Compound & Symmetry & System & Theory & Remark & Result & expt. \\
\hline
TiVWAl & F-43m & - & r2SCAN & - & electronic density of states at the Fermi level N(EF) 0.29 per eV per atom & - \\
CrNbO4 & Pbcn & - & r²SCAN+U shifted to the HSE06 gap & - & a-axis refractive index at 589 nm 2.42; refractive index along the b axis at 589 nm 2.26; refractive index along the c axis at 589 nm 2.42 & - \\
Fe2Mo2O7(SeO3)2·H2O & C2/c & - & r²SCAN+U & - & effective mass mn* for electrons 17° away from the a axis 26 mₑ; electron effective mass along b 32 mₑ; effective mass of electrons at an angle of 17° to the normal of the ab plane 34 mₑ & - \\
AgMnO2 & Cmcm & - & HSE06 & - & magnitude of the largest Mn magnetic moment within atomic spheres 3.34 Bohr magnetons & - \\
CaHPO3·H2O & P21/c & - & r²SCAN+rVV10 & - & volumetric mass density 2.46 g/cm^3 & - \\
Ag6Au5Sn & Immm & - & r2SCAN & - & average imaginary part of the interband relative permittivity (800–2500 nm) 37 & - \\
TaV3Se8 & P-6m2 & - & r²SCAN+rVV10 & - & unscreened plasma frequency 1.19 eV; r.m.s. Fermi speed 2.85 ×10⁵ m/s; electrical resistivity times electron MFP 106 ×10⁻¹⁶ Ω m²; lowest Drude plasma frequency 0.06 eV; maximum Drude plasma frequency 1.46 eV; ρλ product along the best axis 70.9 ×10⁻¹⁶ Ω m² & - \\
Hf5ZrN4 & C2/m & - & r2SCAN & - & stiffness coefficient c46 -5.7 GPa & - \\
K2YPuTe4 & P2/m & - & r²SCAN+rVV10 & - & calculated bandgap energy 0.79 eV & - \\
Sr6ZnRu2O12 & C2/m & Ru-99 Mossbauer data & r2SCAN & - & chemical isomer shift of Ru relative to ruthenium metal 0.07 mm/s; e²qQ for Ru 0.07 mm/s; zz component of the Ru electric-field-gradient tensor in its principal axis system 0.89 ×10²¹ V/m²; asymmetry parameter of the electric field gradient at Ru 0.76 & - \\
Ca2PdCu3P4 & P-4m2 & - & r2SCAN & - & unscreened Drude plasma energy 4.24 eV; unscreened plasma energy (minimum over polarisation directions) 3.31 eV; lowest plasmon energy 16.77 eV; plasmonic figure of merit −ε′/ε″ at 633 nm 0.24; solar absorptance of an opaque sample 43 %; visible light transmission (VLT) through a 10 nm film 55 % & - \\
CoTe2 & P-3m1 & - & r²SCAN+rVV10 & metallic, and in good metals electrons carry most of the heat & r²SCAN Wiedemann-Franz electronic thermal conductivity κel at 300 K 27 W/m·K; bulk modulus divided by modulus of rigidity 2.19; speed of sound (longitudinal) 3.35 km s⁻¹; shear sound velocity 1.79 km s⁻¹; Debye-averaged speed of sound 2.00 km s⁻¹; characteristic Debye temperature Θ 211 K; minimum lattice contribution to the thermal conductivity 0.48 W/m·K & CoTe2 (orthorhombic marcasite, Pnnm): Debye temperature 273.1 K (single crystal, calorimetric, heat capacity) \\
Fe5IrPt2 & I4/mmm & - & r2SCAN & - & unscreened Drude plasma energy 5.56 eV; unscreened plasma energy (minimum over polarisation directions) 5.31 eV; lowest plasmon energy 22.82 eV; plasmonic figure of merit −ε′/ε″ at 633 nm 0.07; solar absorptance of an opaque sample 38 %; visible light transmission (VLT) through a 10 nm film 21 % & - \\
Na3In3CrO8 & R-3m & - & r²SCAN+U & - & unsigned quadrupole coupling constant (QCC) of In 159 MHz; highest In NQR frequency 26.4 MHz; zz component of the Cr electric-field-gradient tensor in its principal axis system 11.2 ×10²¹ V/m²; asymmetry parameter of the electric field gradient at Cr 0.01; unsigned quadrupole coupling constant (QCC) of Cr 40.8 MHz; highest Cr NQR frequency 20.4 MHz & - \\
Ca10(PO4)6Te & P-3 & - & r2SCAN & - & NN P–O separation 1.53 Å; NN Ca–O separation 2.33 Å; NN Ca–Te separation 3.10 Å & - \\
Be3Al2Si6O18 & P6/mcc & - & r2SCAN & - & electron occupation of the 3p subshell per aluminum atom 0.7; band center ε_3p − E_VBM of occupied Al states -4.12 eV; electron occupation of the 3p subshell per silicon atom 0.9; band center ε_3p − E_VBM of occupied Si states -4.82 eV; electron occupation of the 2p subshell per oxygen atom 5.2; band center ε_2p − E_VBM of occupied O states -3.01 eV & - \\
Ag3Sn & Pmm2 & - & r2SCAN & - & Fermi-level density of states g(EF) in the presence of SOC 0.30 per eV per atom & - \\
SbTeBr & P3m1 & - & r²SCAN+rVV10 shifted to the HSE06 gap & - & static index of refraction (electronic only) 3.39; optical permittivity ε_opt 11.5; refractive index n (λ = 589 nm) 4.30; Δn(λ → ∞) 0.313; birefringence (λ = 589 nm) 0.989; optical absorption edge at 1 μm⁻¹ (direct transitions only) 1.57 eV & - \\
MAX-phase Nb2GaC & - & - & r2SCAN & - & unscreened Drude plasma energy 4.57 eV; unscreened plasma energy (minimum over polarisation directions) 2.99 eV; lowest plasmon energy 19.94 eV; solar absorptance of an opaque sample 47 %; visible light transmission (VLT) through a 10 nm film 23 %; hyperbolic spectral bandwidth Δ(ħω) 0.00 eV & - \\
Cd3In & Pm-3m & - & r2SCAN & - & unscreened Drude plasma energy 9.50 eV; lowest plasmon energy 8.70 eV; plasmonic figure of merit −ε′/ε″ at 633 nm 3.1; solar absorptance of an opaque sample 9 %; visible light transmission (VLT) through a 10 nm film 19 %; average imaginary part of the interband relative permittivity (800–2500 nm) 49 & - \\
Ca5MgGa6 & Immm & - & r2SCAN & - & electron occupation of the 4s subshell per gallium atom 1.5; normalized first moment of the occupied Ga 4s projected density of states about EF -5.90 eV; electron occupation of the 4p subshell per gallium atom 2.7; normalized first moment of the occupied Ga 4p projected density of states about EF -1.84 eV & - \\
tetragonal perovskite SrSnO3 & - & - & r2SCAN & - & mean Bader basin volume V_Bader of Sr 16.2 Å³; mean Bader basin volume V_Bader of Sn 9.4 Å³; mean Bader basin volume V_Bader of O 13.5 Å³ & - \\
KCuFeCl5 & C2/c & - & r²SCAN+U+rVV10 shifted to the HSE06 gap & - & calculated energy difference ΔE (absorption onset minus band gap) 0.06 eV; optical absorption edge at 10 μm⁻¹ (direct transitions only) 1.02 eV; direct optical absorption coefficient α at λ = 589 nm 1.6 per μm; maximum theoretical PV efficiency for a 0.5-micrometer-thick absorber (direct absorption only) 26.5 % & - \\
Mg3SnBr8 & R-3m & - & HSE06 & - & calculated bandgap energy 3.51 eV & - \\